First-principles data

Li2MnV3O8 (space group P63mc), [1-100], [0001] shear strain component = +4.5% by DFT (PBE) (remark: doubtful: the gap is so narrow that the bands may be crossed or inverted) => calculated band-gap energy 0.10 eV
PbSn3O4, sheet, +2.4% uniaxial strain along a shortest lattice vector, other dimensions held by HSE06@PBE => calculated band-gap energy 3.39 eV
NiAs-type titanium arsenide by DFT (PBE) => DOS near EF (about ±0.2 eV) 0.853 states/eV per atom, free-carrier plasma energy averaged over all directions 3.305 eV, ħω_p,ab 2.873 eV, ħω_p,c 4.033 eV, product of resistivity and electron mean free path, averaged over directions 13.53 10⁻¹⁶ Ω m², in-plane ρ0 × λ (⊥ c) 17.55 10⁻¹⁶ Ω m²
Na6Cl5I (space group Cmmm) by PET-MAD-S 1.6 (machine-learned potential) => formation enthalpy -1.99 eV atom⁻¹
rock-salt titanium nitride by DFT (PBEsol) (remark: without LO-TO splitting) => ω_max(Γ) 534 1/cm
ordered Hf0.25Zr0.75N (space group Cmmm), -0.8% equibiaxial strain in (010) by DFT (PBE) => average volume per atom 11.9 Å3/atom
Gd4Sc5Ag5Ge8 (space group Immm) by PBE+U => maximum local spin moment 6.980 Bohr magnetons
FeSb2S4 (space group Pnma), at 3 GPa by PET-MAD-S 1.6 (machine-learned potential) => average volume per atom 19.2 Å3/atom [experiment: FeSb2S4 (Pnma) at ambient pressure: volume = 21.77 Å³/atom (diffraction)]